Calculations on Mg2In3As3 (P4mm) with MACE-MPA-0 (machine-learned potential) yield a ΔHf of 0.00 eV/atom.

With PBE+D3(BJ), we obtain for As2W (I4/mmm) an atomic volume of 17.4 Å³/atom.

Calculations on W2NbCrN4 (P3m1) (-2% biaxial strain in the (0001) plane) with r²SCAN yield an atomic volume of 9.5 Å³/atom.

With r²SCAN, we obtain for cubic ILi (under an applied pressure of 2 GPa) a unit-cell parameter a of 5.847 angstrom, a volumetric mass density of 4.448 g/cm^3, a mean nearest-neighbour distance of 2.923 angstrom, a shortest Li–neighbor distance in the first coordination shell of 2.923 angstrom, a distance from Li to its farthest first-shell neighbor of 2.923 angstrom and a (V − V0)/V0 of -7.229 %. In the lab, ILi (Fm-3m) at ambient pressure shows a density of 4.08 g/cm³ (theoretical density). In the lab, ILi (rock salt, Fm-3m) at ambient pressure shows a = 6 Å (X-ray diffraction).

Calculations on antiperovskite AlCLa3 (lattice fixed to that of La3InC) with LAK yield a N(E) within ~0.2 eV of EF of 0.517 states/eV per atom.

With PET-OMat-S (machine-learned potential), we obtain for InGaAl2O6 (Cm) (-1.5% biaxial strain in the (010) plane) an atomic volume of 10.9 Å³/atom.

With r²SCAN, we obtain for pyrochlore Ge2In2O7 a harmonic average of the effective mass of holes over crystal directions of 1.872 mₑ.

Calculations on wurtzite MgTe with PBEsol yield an atomic volume of 33.4 Å³/atom. In experiments on MgTe (P63mc), the volume is 33.00 Å³/atom (diffraction).

Calculations on Si2TiV (Pmmm) with PBEsol yield an atomic volume of 13.4 Å³/atom.

With RPBE, we obtain for ordered K0.5Na0.5Cl (R-3m) (remark: without LO-TO splitting) a maximum zone-center phonon frequency (no LO-TO splitting) of 164 cm-1.

Calculations on MnS (P63/mmc) (+3.38% [1-100]/[0001] shear strain) with PBE yield a mean nearest-neighbour distance of 2.497 angstrom, a shortest Mn–neighbor distance in the first coordination shell of 2.493 angstrom and a distance from Mn to its farthest first-shell neighbor of 2.574 angstrom.

With PBE, we obtain for IrO4W (Cmmm) (uniaxial strain ∥ [010]: -2.4%) a N(E) within ~0.2 eV of EF of 0.277 states/eV per atom.

With PBE, we obtain for rock-salt PbSe (Fm-3m) (+2% biaxial strain in the (111) plane) (remark: doubtful: the gap is so narrow that the bands may be inverted) a CBM effective mass of 0.14 mₑ. Experiment gives unstrained PbSe (Fm-3m) an electron mass of 0.3 m_e (average weighted mass).

Calculations on MnO2 (P42nm) (-2% equibiaxial strain in (001)) with SevenNet-l3i5 (machine-learned potential) yield an elastic strain energy of 6.923 meV/atom and an average in-plane stress (tensile positive) of -6.074 GPa.

Calculations on AlGaIn2O6 (P-6m2) (under an applied pressure of 9 GPa) with PBE yield an atomic volume of 11.1 Å³/atom.

Calculations on AsMn2Na2Sb (P4mm) with MACE-MPA-0 (machine-learned potential) (remark: not the ground state; doubtful: it relaxed to a cell whose proportions differ from the given one's by over 8%) yield a ΔHf of -0.23 eV/atom.